Computed values

## CaNdNiTaO6 in P21
r2SCAN+U results
remark: without LO-TO splitting
ω_max(Γ): 784 cm⁻¹

## Mg2Te3O8 in C2/c
DFT (r2SCAN) results
remark: without LO-TO splitting
ω_max(Γ): 785 cm⁻¹

## ZrSc2O5 in C2/c
DFT (r2SCAN) results
remark: without LO-TO splitting
ω_max(Γ): 735 cm⁻¹

## Ga2Th2O7 in Fd-3m
DFT (r2SCAN) results
remark: without LO-TO splitting
ω_max(Γ): 600 cm⁻¹

## TiZr2Cr2O12 in Pbcn
DFT (r2SCAN) results
remark: without LO-TO splitting
ω_max(Γ): 1048 cm⁻¹

## WNiO4 in P2/c
r2SCAN+U results
remark: without LO-TO splitting
ω_max(Γ): 893 cm⁻¹
lab value: highest zone-centre phonon 892 cm⁻¹ (monoclinic wolframite, single crystal, 300 K, polarized Raman scattering)

## PaYO4 in I41/amd
DFT (r2SCAN) results
remark: without LO-TO splitting
ω_max(Γ): 664 cm⁻¹

## ZrGd2O5 in Cmcm
DFT (r2SCAN) results
remark: without LO-TO splitting
ω_max(Γ): 689 cm⁻¹

## ordered Hf0.75Zr0.25O2 in P-1
DFT (r2SCAN) results
remark: without LO-TO splitting
ω_max(Γ): 766 cm⁻¹

## Be2Te3O8 in C2/c
DFT (r2SCAN) results
remark: without LO-TO splitting
ω_max(Γ): 898 cm⁻¹

## orthorhombic TiGd2O5
hybrid DFT (HSE06) results
remark: without LO-TO splitting
ω_max(Γ): 872 cm⁻¹

## SrThB2O6 in Pmc21
hybrid DFT (HSE06) results
remark: without LO-TO splitting
ω_max(Γ): 1420 cm⁻¹